First-principles data

ordered Hg0.25Zn0.75S (R3m, no. 160) was studied in DD-RSH-CAM, where its calculated smallest direct gap equals 2.291 eV.
TiNbCoAl5 (P4/mmm) was studied in vdW-DF-C09, where its density of states within about 0.2 eV of the Fermi level equals 0.655 states/eV per atom.
Within DFT-HSE06, ordered In0.75Al0.25N (Cm, no. 8) is found to have a volume of 15 Å³/atom.
MoRuAl (I4mm) was studied in DFT-PBEsol, where its density of states within about 0.2 eV of the Fermi level equals 0.515 states/eV per atom, its mean Fermi velocity equals 4.390 10⁵ m/s, its shear modulus (Hill average) equals 124.8 GPa, its Young's modulus (Hill average) equals 317.4 GPa, its elastic constant C11 equals 392.0 GPa and its elastic constant C12 equals 128.8 GPa.
Within DD-PBE0, Ti2Ru3Bi2 (R3m, no. 160) is found to have a calculated smallest direct gap of 0.625 eV.
Tl2ZrCl4IBr (Cm) (+4.5% biaxial strain in the (001) plane) was studied in DFT-r2SCAN, where its longest distance from Cl to its first shell of neighbours equals 2.472 Å and its strain normal to the (001) plane equals -4.116 %.
Within rVV10, ZrSe3 (P21/m) (+3% biaxial strain in the (001) plane) is found to have a volume of 26 Å³/atom. When unstrained ZrSe3 (P21/m) is measured, the volume is 23.74 Å³/atom (diffraction).
LiSeO3F (C2/m, no. 12) (on the lattice of LiSO3F) was studied in r²SCAN+D3(BJ), where its calculated smallest direct gap equals 4.526 eV.
TiCu2Ga (F-43m, no. 216) was studied in DFT-HSE06, where its density of states within about 0.2 eV of the Fermi level equals 0.415 states/eV per atom and its mean Fermi velocity equals 4.880 10⁵ m/s.
Within SCAN, NbRh2 (Fd-3m, no. 227) is found to have a volume of 15 Å³/atom.
InScCu2O2Te2 (P4mm, no. 99) (at 15 GPa) was studied in MS0, where its volume equals 15 Å³/atom.
TiGaSi (Cmcm, no. 63) (-2.4% biaxial strain in the (001) plane) was studied in DFT-r2SCAN (remark: without LO-TO splitting), where its top optical phonon equals 413 cm-1.
Within PBEsol on HSE06 bands + SOC, ordered Sn0.5Ge0.25Si0.25 (P-4m2, no. 115) is found to have an electron mobility at 300 K (mean over directions) of 14290 cm²/(V s), an electron mobility at 300 K (in the basal plane) of 13440 cm²/(V s), an electron mobility at 300 K (along c) of 15980 cm²/(V s) and a hole mobility at 300 K (in the basal plane) of 1508 cm²/(V s).
Within DFT-PBEsol, CaLuNi2As2 (P-3m1, no. 164) is found to have a lowest optical phonon at the zone centre (negative if imaginary) of 75.23 cm⁻¹, a resistivity from phonons at 300 K (in the basal plane) of 13.98 μΩ cm, an electron-phonon coupling constant λ of 0.230 and an electrons' mean free path at 300 K of 9.710 nm.
ordered AlSb0.5As0.5 (P-4m2, no. 115) was studied in WC, where its volume equals 26 Å³/atom.
Ca4AsSbO (I4mm, no. 107) was studied in MS2, where its calculated smallest direct gap equals 1.628 eV.